Computed values

ZrTa3C4 in Pm-3m; HSE06; density of states N(E) averaged over approximately EF ± 0.2 eV: 0.221 states/eV per atom
MgCo₆GaC₂ (magnesium cobalt gallium carbide) in Fm-3m, no. 225, +3% uniaxial strain along [111]; BEEF-vdW; magnetic moment per atom: 0.1 Bohr magnetons per atom
BaGdO₆I in P312, no. 149; PBEsol; mean atomic volume: 17 Å³/atom
UReB₃ (uranium rhenium boride) in P6₃/mmc, no. 194, +2.4% biaxial strain in the (0001) plane; r²SCAN; mean atomic volume: 12 Å³/atom [experiment: unstrained UReB3 (P63/mmc): volume 11.40 Å³/atom (diffraction)]